| Compound | Space group | Functional | Volume [Å³/atom] | expt. |
|---|---|---|---|---|
| trigonal Ga<sub>3</sub>Al<sub>2</sub>InN<sub>6</sub> | P31m, no. 157 | r2SCAN | 12 | - |
| orthorhombic Ag<sub>2</sub>In<sub>2</sub>Te<sub>3</sub>Se | Fmm2, no. 42 | PBEsol | 31 | - |
| NiGe | Pmmn | PBE | 13 | NiGe (Pnma): volume = 13.40 Å³/atom (diffraction) |
| Al3GaN4 | Pm-3m | PBEsol | 9 | - |
| monoclinic BaPI | Cc, no. 9 | PET-OMAD-S (machine-learned potential) | 34 | - |
| MgO | Pm-3n | MACE-MPA-0+D3(BJ) (machine-learned potential) | 15 | MgO (Fm-3m): volume = 9.34 Å³/atom (300 K, diffraction) |
| monoclinic Al<sub>3</sub>InO<sub>6</sub> | Pc, no. 7 | MACE-MPA-0+D3(BJ) (machine-learned potential) | 9 | - |
| orthorhombic InAlP<sub>2</sub> | Pmn2<sub>1</sub>, no. 31 | r2SCAN | 23 | - |